Q: What does CHGNet 0.3.0 (machine-learned potential) give for MnFe2Si (R-3m) (-3% biaxial strain in the (11-20) plane)?
A: The volume is 10.6 Å³ per atom.
In the lab, unstrained MnFe2Si (Fm-3m) shows a volume of 10.92 Å³/atom (diffraction).

Task: estimate the MACE-MPA-0 (machine-learned potential) result for trigonal TaNbCo4 (#164) (+2% biaxial strain in the (0001) plane).
Answer: volume 13.0 Å³ per atom

Q: What does MACE-MPA-0 (machine-learned potential) give for low quartz (SiO2)?
A: The volume is 13.4 Å³ per atom.
In the lab, SiO2 (P3221) shows a volume of 12.58 Å³/atom (diffraction).

Q: What does PET-OMAD-S (machine-learned potential) give for W3MoGe3Si5 (P4mm) (-1.2% biaxial strain in the (001) plane)?
A: The volume is 13.7 Å³ per atom.

Q: What does r2SCAN meta-GGA give for orthorhombic LaAsTe (#62)?
A: The volume is 28.9 Å³ per atom.
Experiment gives LaAsTe (Pnma) a volume of 28.05 Å³/atom (153 K, diffraction).

Q: What does GGA-PBE give for Cr3Si-type V3Pt (+1.5% biaxial strain in the (110) plane)?
A: The volume is 14.2 Å³ per atom.
In experiments on unstrained V3Pt (Pm-3n), the volume is 13.95 Å³/atom (diffraction).

Q: What does PET-MAD-S 1.6 (machine-learned potential) give for B2 WMo (+1.5% biaxial strain in the (001) plane)?
A: The volume is 16.2 Å³ per atom.

Task: estimate the PET-OMat-S (machine-learned potential) result for monoclinic TaNb3As2P2 (#8).
Answer: volume 17.0 Å³ per atom

Task: estimate the r2SCAN meta-GGA result for cubic Pb2HfTiO6 (#225) (+1% biaxial strain in the (001) plane).
Answer: volume 13.2 Å³ per atom

Task: estimate the GGA-PBEsol result for HfZrO4 (P-4m2) (+1.6% biaxial strain in the (110) plane).
Answer: volume 11.2 Å³ per atom

Task: estimate the r²SCAN+D3(BJ) result for tetragonal Sn5MgO6 (#99) (+0.8% biaxial strain in the (001) plane).
Answer: volume 17.4 Å³ per atom

Q: What does GFN1-xTB (tight binding) give for monoclinic B3P2As (#8)?
A: The volume is 12.3 Å³ per atom.

Q: What does PBE+U give for cubic PrMn4Fe3O12 (#204)?
A: The volume is 10.7 Å³ per atom.

Task: estimate the PW91 result for tetragonal CsRb (#123) (+2% biaxial strain in the (100) plane).
Answer: volume 105.5 Å³ per atom

Task: estimate the GGA-PBEsol result for hexagonal Co5Ni2SiGe3 (#187) (at 9 GPa).
Answer: volume 11.1 Å³ per atom

Q: What does r²SCAN+rVV10 give for galena (PbS)?
A: The volume is 26.2 Å³ per atom.
In the lab, it shows a volume of 25.98 Å³/atom (200 K, diffraction).